Computed values

Task: estimate the GLLB-SC result for potassium tantalate (KTaO$_3$) (Pm-3m) (shear strain of +1.8% between the [001] and [110] directions).
Answer: calculated smallest valence-to-conduction band gap at the same k-point 4.909 eV
As measured, unstrained KTaO3 (Pm-3m) has a smallest direct gap of 4.15 eV (295 K, spectroscopic ellipsometry).

Q: What does DD-r2SCANH give for RbKAg$_2$Se$_2$ (P4mm)?
A: The calculated smallest valence-to-conduction band gap at the same k-point is 1.962 eV.

Q: What does HSE06 give for Na$_2$Li$_2$CaP$_2$ (R-3m)?
A: The calculated smallest valence-to-conduction band gap at the same k-point is 2.068 eV.

Q: What does B3PW91 give for MgAg$_2$SnS$_4$ (I-42m)?
A: The calculated smallest valence-to-conduction band gap at the same k-point is 1.956 eV.

Q: What does ωB97X give for cubic sodium tetraselenophosphate?
A: The calculated smallest valence-to-conduction band gap at the same k-point is 6.970 eV.

Task: estimate the DD-RSH-CAM result for trirutile magnesium tantalate (-1.6% strain applied along the [110] axis).
Answer: calculated smallest valence-to-conduction band gap at the same k-point 5.611 eV
Measurements on unstrained MgTa2O6 (P42/mnm) find a band gap of 4.28 eV (absorption edge in optical transmission).

Task: estimate the AM05 result for pseudowollastonite-type strontium metasilicate ((001) biaxial strain, ε = +1.2%).
Answer: calculated smallest valence-to-conduction band gap at the same k-point 4.862 eV

Task: estimate the HSE06 result for SnGeSSe (R3m) ((0001) biaxial strain, ε = +1.5%).
Answer: calculated smallest valence-to-conduction band gap at the same k-point 0.585 eV

Task: estimate the HSE06 result for K2MgSiTe4 (I-4).
Answer: calculated smallest valence-to-conduction band gap at the same k-point 2.505 eV

Q: What does DD-r2SCANH give for Cs$_2$HgClBr$_3$ (Immm) (+1% (100) biaxial strain, out-of-plane dimension fixed)?
A: The calculated smallest valence-to-conduction band gap at the same k-point is 4.364 eV.

Q: What does HSE06 give for In$_6$WO$_{12}$ (R-3) ((0001) biaxial strain, ε = -1.5%)?
A: The calculated smallest valence-to-conduction band gap at the same k-point is 3.788 eV.

Task: estimate the HISS result for Bi$_3$AsSe$_6$ (R3m) ((0001) biaxial strain, ε = +2%).
Answer: calculated smallest valence-to-conduction band gap at the same k-point 0.555 eV

Task: estimate the MN15 result for Sn$_2$Bi$_2$STe$_4$ (R3m).
Answer: calculated smallest valence-to-conduction band gap at the same k-point 1.628 eV

Q: What does r2SCAN+SOC give for W2AlGaS8 (Cm) (+4.5% shear strain between [010] and [100]) (remark: doubtful: the gap is so narrow that the bands may be crossed or inverted)?
A: The calculated smallest valence-to-conduction band gap at the same k-point is 0.597 eV.

Q: What does LDA give for YAuTe2 (R-3m)?
A: The calculated smallest valence-to-conduction band gap at the same k-point is 1.241 eV.

Task: estimate the LDA (VWN) result for CaAuH$_3$ (R3m) (remark: doubtful: the gap is so narrow that the bands may be crossed or inverted).
Answer: calculated smallest valence-to-conduction band gap at the same k-point 1.676 eV